DFT results

With revPBE, we obtain for Ti3VC2N2 in R3m a density of states within about 0.4 eV of the Fermi level of 0.405 states/eV per atom.
With HSE06@PBE, we obtain for the (110) face of Cs3BrI2 in P4/mmm (9.4 Å thin film) a calculated band gap of 4.49 eV.
With PBE, we obtain for a neutral Al vacancy (site 2 of 2) in Ga4Al2N5P in P3m1 (36-atom cell) a mean outward shift of the defect site's first shell of neighbours of 0.476 Å and a largest shift of a host atom of 0.572 Å.
Calculations on the (010) surface of TiSi in Cmmm (8.2 Å film) with r2SCAN yield a surface energy of 1.21 J/m².
Calculations on bismoclite (bismuth oxychloride) with PBE+D3(BJ) yield a static permittivity of 41.2.
Calculations on a neutral vacant oxygen site (site 2 of 6) in Zn2MgO3 in P3m1 (36-atom host supercell, chemical potentials taken from the elemental phases) with PBEsol yield a defect formation energy of 4.40 eV.
With PBEsol, we obtain for the (110) face of β-zinc pyrovanadate in C2/m (10.1 Å thin film) an electron affinity of 5.26 eV.
With MS2, we obtain for Ag2Sc in I4/mmm a density of states within about 0.4 eV of the Fermi level of 0.392 states/eV per atom.
Calculations on Zn4CaSrP4 in C2/m with r2SCAN yield a hole mass (harmonic mean over directions) of 0.239 m_e and an energy of mixing from CaZn2P2 and SrZn2P2 in the P-3m1 structure of 5.942 meV/atom.
In the lab, bulk TiO2 (brookite, Pbca) shows a band gap of 3.2 eV (approximate). With HSE06, we obtain for the (010) face of brookite titanium dioxide (13.8 Å thin film) a calculated band gap of 3.86 eV.
Calculations on a neutral vacant arsenic site (site 1 of 7) in Al2In5As7 in Cm (42-atom host supercell, chemical potentials taken from the elemental phases) with PBE (remark: doubtful) yield a defect formation energy of 2.13 eV.
Calculations on a neutral antimony-on-selenium antisite (site 2 of 2) in a sheet of BiSb3Te4Se2 (20-atom host supercell, chemical potentials taken from the elemental phases) with PBE (remark: doubtful) yield a defect formation energy of 1.09 eV.
Calculations on a (010)-cut slab of chromium arsenide (t ≈ 7 Å, outermost As atoms replaced with Sb) with PBE yield a calculated band gap of 0.00 eV.
Calculations on the (0001) surface of Li2MnO2 in P-3m1 (5.2 Å film) with PW91 yield a largest spin moment on one atom of 4.497 μB.
Calculations on a neutral Al vacancy (site 2 of 3) in Ga3Al3PSb5 in P3m1 (36-atom cell, from the pure elements) with PET-OMat-S (machine-learned potential) yield a defect formation energy of 1.93 eV.
With r2SCAN, we obtain for a chlorine substitutional on carbon in Zr2CN in R-3m (substitution level 1/8) a substitution energy of 1.23 eV.
With PBE, we obtain for TiCdAg2O4 in P-3m1 a density of states within about 0.4 eV of the Fermi level of 0.709 states/eV per atom.
Calculations on the (110) face of PbGe5 in C2/m (8.0 Å thin film) with RPBE+D3 yield a work function of 4.20 eV.
Calculations on the (11-20) face of NbTaCN in R3m (9.4 Å thin film) with PBE yield a density of states within about 0.2 eV of the Fermi level of 0.446 states/eV per atom.
With PBEsol, we obtain for O substituting for N (next to 6 Hf) in Hf3ZrN4 in Pm-3m (1 in 16) a substitution energy of -0.87 eV.
Measurements on Sc2O3 (Ia-3) find a Poisson's ratio of 0.288 (polycrystal, 99.8% dense, ultrasonic pulse-echo), a longitudinal speed of sound of 8.8 km/s (at room temperature, by ultrasonic pulse-echo, on a polycrystal) and a transverse speed of sound of 4.801 km/s (polycrystal, 99.8% dense, ultrasonic pulse-echo). With PBE, we obtain for scandium oxide in R-3c an elastic constant C44 of 83.55 GPa, a Poisson's ratio (Hill average) of 0.297, a longitudinal speed of sound in a polycrystal of 8.571 km/s, a transverse speed of sound in a polycrystal of 4.608 km/s and an elastic Debye temperature of 671.2 K.
Calculations on a sheet of Sn2SSe3 in Cm (1 layer) with HSE06@PBE yield a calculated smallest direct gap of 1.630 eV.
With optB88-vdW, we obtain for neutral fluorine in an interstitial position in niobium pentoxide in Pbam (simulation box of 28 atoms) a net spin moment of the cell of 1 μB and a largest spin moment on one atom of 0.829 μB.
With PBE, we obtain for Al3PN2 in Cmc21 a volume of 13.3 Å³ per atom.